Calculations on lanthanum lutetium oxide(11-20) surface (space group P3m1) (7.5 Å thick film) with DFT-HSE06 yield a calculated energy band gap of 3.92 eV. Measurements on LaLuO3 (Pnma) find an optical gap of 5.6 eV (at an unstated temperature, on a single crystal).
With DFT-PBE, we obtain for the (010) surface of InGaAl2N4 (space group Cm) (8.1 Å film) a mean NN distance of 1.902 Å, a separation of the film's two opposite outermost atomic planes of 6.807 Å and a minimum nearest-neighbour distance of 1.800 Å.
With HSE03, we obtain for GeN2OSi(010) surface (space group Cm) (4.5 Å thick film) a calculated lowest direct bandgap of 1.558 eV.
With DFT-PBE, we obtain for C3NbTa2(001) surface (space group Immm) (14.3 Å thick film) a calculated energy band gap of 0.00 eV.
With GFN1-xTB (tight binding), we obtain for Al2AsGa2InP4 (space group Cm) a speed of sound (shear waves, polycrystal) of 3.052 km/s and a Debye temperature from elastic constants of 358.2 K.
Calculations on a Ga-for-Hg substitution (GaHg) in HgLa (space group P4/mmm) (+3% biaxial strain in the (001) plane, 1/16 doping) with DFT (LDA) yield an average DOS within approximately ±0.4 eV of the Fermi level of 1.057 states/eV per atom.
With DFT-PBE, we obtain for an As-for-Ge substitution (AsGe) in GeMoSi3W (space group Cm) (dopant: As, 25%) an average DOS within approximately ±0.4 eV of the Fermi level of 0.182 states/eV per atom.
Calculations on Bi2SeTe2 (space group R-3m) with DFT (LDA) yield an atomic volume of 31.3 Å³/atom.
Calculations on AsBrCu2(11-20) surface (space group P3m1) (8.9 Å thick film) with PBEsol+SOC yield an average DOS within approximately ±0.2 eV of the Fermi level of 0.510 states/eV per atom.
Calculations on Ag2F5LiNa2 (space group Imm2) with PBE+D3(BJ) (remark: doubtful: it includes the strain energy of another functional's geometry) yield a formation energy of -2.00 eV/atom.
Calculations on a (001)-oriented surface of baddeleyite (zirconium dioxide) (10.4 Å thick film) with HSE06@PBE yield a calculated energy band gap of 5.47 eV. Measurements on bulk ZrO2 (P21/c) find a band gap of 5.5 eV.
With HSE06@PBE, we obtain for zinc-blende gallium(III) phosphide(110) surface (11.5 Å thick film) a conduction band minimum below the vacuum level of 4.00 eV. In experiments on it, the electron affinity is 3.74 eV ((110) face, photoemission ionisation energy less the band gap).